PBE0 predicts that Li₂Mo₂O₅(SeO₃)₂ [Pmn2₁, no. 31] has an E_f of -1.6 eV/atom.

HSEsol predicts that rutile SnO₂ has a computed direct gap E_g^dir of 3.07 eV. Measurements on it find a band gap of 3.5 eV (rutile).

HSE06 gives B27-TiB an E_f of -0.9 eV/atom. Measurements on TiB (Pnma) find a formation enthalpy of -160.2 kJ/mol, or -0.8302 eV/atom (orthorhombic, 298 K).

BEEF-vdW, with its ensemble's spread predicts that LiNO3 [R-3c] has an E_f of -1.0 eV/atom. Experiment gives LiNO3 (R-3c) a formation enthalpy of -483.1 kJ/mol (298 K).

LDA predicts that Ni₃P [I-4, no. 82] has a V/N of 10 Å^3/atom. As measured, Ni3P (I-4) has a volume of 10.98 Å³/atom (diffraction).

HSE06+D3 predicts that V₄O₇ [P-1, no. 2] has a Debye temperature (Θ_D) of 709 K. In the lab, it shows a Debye temperature of 729 K.

AM05 gives Cs₂HfF₆ [P-3m1, no. 164] (remark: without LO-TO splitting) a maximum zone-center phonon frequency (no LO-TO splitting) of 576 cm^-1.

MS2 gives NaV₂O₄ [C2/c, no. 15] an E_f of -2.4 eV/atom.

PBE0 gives Mn₃Sn [P6₃/mmc, no. 194] (remark: in its own antiferromagnetic order) a magnetic moment per atom of 0.0 μB/atom.

r2SCAN gives M-type hexaferrite SrFe₁₂O₁₉ (remark: without LO-TO splitting) a maximum zone-center phonon frequency (no LO-TO splitting) of 700 cm^-1. Measurements on SrFe12O19 (hexagonal M-type hexaferrite, P63/mmc) find a highest zone-centre phonon of 734 cm⁻¹ (film, 300 K, Raman).

vdW-DF2 gives Ni₂Mo₃O₈ [P6₃mc, no. 186] a computed band-gap energy of 0.3 eV. As measured, it has a band gap of 1.7 eV (polar hexagonal A2Mo3O8 (kamiokite type), single crystal, optical transmittance).

BEEF-vdW predicts that rhombohedral Sb [R-3m, no. 166] has an a-axis length of 4.386 angstrom and a cell length c of 12.333 angstrom. Experimentally, it has a = 4.307, c = 11.273 Å (trigonal).

LAK predicts that chalcopyrite CuGaS₂ (remark: without LO-TO splitting) has a maximum zone-center phonon frequency (no LO-TO splitting) of 351 cm^-1. In experiments on it, the highest zone-centre phonon is 372 cm⁻¹ (chalcopyrite, Raman spectroscopy).

revPBE predicts that chalcopyrite CdSnP₂ [I-42d, no. 122] has an E_f of -0.1 eV/atom. In the lab, it shows a formation enthalpy of -89.8 kJ/mol, or -0.233 eV/atom.

PBEsol gives A15 Ti₃Au an a-axis length of 5.041 angstrom. As measured, it has a = 5.094 Å (A15).

B3LYP predicts that stibiocolumbite (NbSbO₄) has a high-frequency dielectric constant ε_∞ of 4.91.